crystal, symmetry, case, lab value, method, remark, result
ZnSn3O4, Pm-3m, -, -, GGA-PBEsol, -, density of states within about 0.2 eV of the Fermi level 0.239 states/eV per atom
Sr2HfSnO6, I4/m, -, -, LDA+U, doubtful, hole mass (harmonic mean over directions) 2.109 m_e
HgZnS2, P-4m2, -, -, GGA-PBE, -, hole mass (harmonic mean over directions) 0.190 m_e
Sn2Si4C5Ge, Pm, -0.5% uniaxial strain along [100], -, PET-OMat-S (machine-learned potential), -, volume 13.8 Å³/atom
Al2Ga2Sr, C2/m, -, -, SevenNet-l3i5 (machine-learned potential), -, energy of formation -0.35 eV/atom
cubic calcium titanate, Pm-3m, at 3 GPa, -, rigid-ion Morse (force field), without LO-TO splitting, top optical phonon 772 cm-1
TiTaAlC, P63mc, -, -, GGA-PBE, -, computed band gap 0.00 eV
VNaPO5, C2/c, spins ferromagnetic, -, r²SCAN, doubtful: two programs disagree under PBEsol, largest spin moment on one atom 1.027 μB
NaAgO, I4/mmm, started as I-4m2, -, revPBE+D3(BJ), -, energy relative to the I4/mmm structure 0.00 meV/atom
Ba2HfTiO6, Fm-3m, -, -, GGA-PBEsol, without LO-TO splitting, top optical phonon 779 cm-1
ilmenite-type NiMnO3, R-3, +0.8% biaxial strain in the (0001) plane, -, PET-OMat-S (machine-learned potential), -, volume 10.0 Å³/atom
Fe6GeSi, P4/mmm, +1% biaxial strain in the (001) plane, -, GGA-PBEsol, -, computed band gap 0.00 eV
PdCo2, P-3m1, "-3% biaxial strain in the (0001) plane, other dimensions held", -, GGA-PBEsol, -, lowest optical phonon at the zone centre (negative if imaginary) 104.8 cm⁻¹
face-centered cubic platinum, -, -, "C44 76.5 GPa (single crystal, 300 K), Poisson's ratio 0.39 (298 K, annealed), longitudinal speed of sound 3.96 km/s (298 K), transverse speed of sound 1.67 km/s (polycrystal, 293 K), Debye temperature 240 K (calorimetric, low-temperature limit)", GGA-PBE, -, elastic constant C44 63.98 GPa; Poisson's ratio (Hill average) 0.397; longitudinal speed of sound in a polycrystal 3.958 km/s; transverse speed of sound in a polycrystal 1.633 km/s; elastic Debye temperature 220.2 K
Co4Mn2SiSb, R-3m, -, -, LDA (VWN), -, density of states within about 0.2 eV of the Fermi level 0.748 states/eV per atom; spin polarisation near the Fermi level -26.81 %; largest spin moment on one atom 2.892 μB
WMoS4, P-3m1, -, -, rev-vdW-DF2, -, lattice constant a 3.169 Å; lattice constant c 24.74 Å; density 6.300 g/cm³; mean distance to the nearest neighbour 2.413 Å
Si2CGe, P-4m2, -, -, GGA-PBE, -, density of states within about 0.2 eV of the Fermi level 0.207 states/eV per atom; mean Fermi velocity 4.934 10⁵ m/s
Sn3Hf3N8, P-6, at 10 GPa, -, HSE06@PBE, -, computed smallest direct gap 2.034 eV
PdCoSbAs, Pmm2, -, -, r²SCAN, -, density 8.840 g/cm³; mean distance to the nearest neighbour 2.494 Å; mean distance from the Sb site to its 6 nearest neighbours 2.621 Å
Be5Fe2Al4, C2/m, -1.2% biaxial strain in the (001) plane, -, GGA-PBE, -, lattice constant a 7.445 Å; lattice constant b 4.319 Å; lattice constant c 7.854 Å; density 3.595 g/cm³; mean distance to the nearest neighbour 2.289 Å; shortest distance from Al to its first shell of neighbours 2.456 Å
10H-zinc sulfide, P6_3mc, -0.5% uniaxial strain along [11-20], -, PET-MAD-S 1.6+D3(BJ) (machine-learned potential), -, "energy relative to the unstrained cell 0.170 meV/atom; uniaxial stress, positive in tension -0.520 GPa"
SnTiS4, Imma, +0.5% uniaxial strain along [001], -, LDA, -, volume 20.4 Å³/atom
CuLiB2C2, Imm2, -, -, GGA-PBEsol, -, lattice constant a 2.765 Å; lattice constant c 4.733 Å; density 3.987 g/cm³; mean distance to the nearest neighbour 1.752 Å; shortest distance from B to its first shell of neighbours 1.577 Å; longest distance from B to its first shell of neighbours 1.600 Å
Zn3Hg2S3Se2, R3m, -, -, Stillinger-Weber (force field), -, bulk modulus 75 GPa